Calculated properties

Calculations on HfZrCTe (space group No. 186) with r2SCAN yield a calculated band-gap energy of 0.0 eV. Calculations on AgGaSeTe (space group No. 9) with HSEsol yield a calculated band-gap energy of 1.1 eV. Calculations on ordered Zn<sub>0.25</sub>Hg<sub>0.75</sub>S<sub>0.25</sub>Se<sub>0.25</sub>Te<sub>0.5</sub> (space group No. 8) with HSE06 yield a calculated band-gap energy of 0.4 eV. With PBEsol, we obtain for FeIrSi<sub>2</sub> (space group No. 123) a calculated band-gap energy of 0.0 eV. Calculations on Bi<sub>2</sub>OS<sub>2</sub> (space group No. 129) (under biaxial strain of +1% in the (001) plane) with HSE06+D3 yield a calculated band-gap energy of 1.3 eV. When Bi2OS2 (P4/nmm) is measured, the optical gap is 0.99 eV (from a Tauc plot that assumes a direct transition, at an unstated temperature, by diffuse reflectance, on a powder). Calculations on ordered Mg<sub>0.25</sub>Zn<sub>0.25</sub>Cd<sub>0.5</sub>Te (space group No. 8) (under biaxial strain of +1.5% in the (010) plane) with HSE06 yield a calculated band-gap energy of 1.8 eV. With PBE0, we obtain for ordered In<sub>0.4</sub>Al<sub>0.6</sub>P (space group No. 119) (at 3 GPa) a calculated band-gap energy of 2.7 eV. Calculations on NaZr<sub>2</sub>AsTe<sub>2</sub> (space group No. 166) with LDA yield a calculated band-gap energy of 0.0 eV.